Calculated properties

We ran HSE12 on MgSc2Fe (P4/mmm) (+2% biaxial strain in the (001) plane) (remark: without LO-TO splitting) and found that its highest phonon wavenumber at q = 0 (without LO–TO splitting) is 296 cm-1.
We ran SevenNet-0 (machine-learned potential) on Fe2PdNi6 (C2/m) (remark: without LO-TO splitting) and found that its highest phonon wavenumber at q = 0 (without LO–TO splitting) is 269 cm-1.
When Li2HCl (R-3m) (+3% biaxial strain in the (0001) plane, other dimensions held) is calculated with PBEsol (remark: without LO-TO splitting), the highest phonon wavenumber at q = 0 (without LO–TO splitting) is 717 cm-1.
When SnF4 (C2/c) (at 1 GPa) is calculated with r2SCAN+D3(BJ) (remark: without LO-TO splitting), the highest phonon wavenumber at q = 0 (without LO–TO splitting) is 550 cm-1.
We ran HSE12s on ZnCu2Ag (P4/mmm) (remark: without LO-TO splitting) and found that its highest phonon wavenumber at q = 0 (without LO–TO splitting) is 191 cm-1.
We ran PBEsol on ZrFeCoIn (F-43m) (remark: without LO-TO splitting) and found that its highest phonon wavenumber at q = 0 (without LO–TO splitting) is 228 cm-1.
We ran PET-MAD-S 1.6 (machine-learned potential) on Pb4GeS5 (I4) (remark: without LO-TO splitting) and found that its highest phonon wavenumber at q = 0 (without LO–TO splitting) is 248 cm-1.
We ran PET-OMAD-S (machine-learned potential) on Lu2Zn3Si (Fmmm) (remark: without LO-TO splitting) and found that its highest phonon wavenumber at q = 0 (without LO–TO splitting) is 308 cm-1.
As measured, Zn2GeO4 (R-3) has a highest zone-centre phonon of 802 cm⁻¹ (micro-Raman). When Zn2GeO4 (R-3) is calculated with rigid-ion Morse (force field) (remark: without LO-TO splitting), the highest phonon wavenumber at q = 0 (without LO–TO splitting) is 882 cm-1.
We ran PET-MAD-S 1.6 (machine-learned potential) on In2Ga2Sb3As (Pm) (remark: without LO-TO splitting) and found that its highest phonon wavenumber at q = 0 (without LO–TO splitting) is 222 cm-1.
We ran HSE06 on ZrRuCoMg (F-43m) (remark: doubtful: a missing or small moment may come from starting with too little spin, or none; without LO-TO splitting) and found that its highest phonon wavenumber at q = 0 (without LO–TO splitting) is 314 cm-1.
We ran HSE06 on ScAuAg (I4mm) (remark: without LO-TO splitting) and found that its highest phonon wavenumber at q = 0 (without LO–TO splitting) is 218 cm-1.
We ran PET-MAD-S 1.6 (machine-learned potential) on cubic TiAl3 (-3% uniaxial strain along [110], other dimensions held) (remark: without LO-TO splitting) and found that its highest phonon wavenumber at q = 0 (without LO–TO splitting) is 396 cm-1.
When BaFe2Sb4O14 (C2/c) is calculated with MACE-MPA-0 (machine-learned potential) (remark: without LO-TO splitting), the highest phonon wavenumber at q = 0 (without LO–TO splitting) is 756 cm-1.
We ran PBEsol on SrB6 (Pm-3m) (-2.25% uniaxial strain along [110], other dimensions held) (remark: without LO-TO splitting) and found that its highest phonon wavenumber at q = 0 (without LO–TO splitting) is 1265 cm-1.
We ran SevenNet-0 (machine-learned potential) on Ni3AuIn5Sn3 (Cm) (remark: without LO-TO splitting) and found that its highest phonon wavenumber at q = 0 (without LO–TO splitting) is 165 cm-1.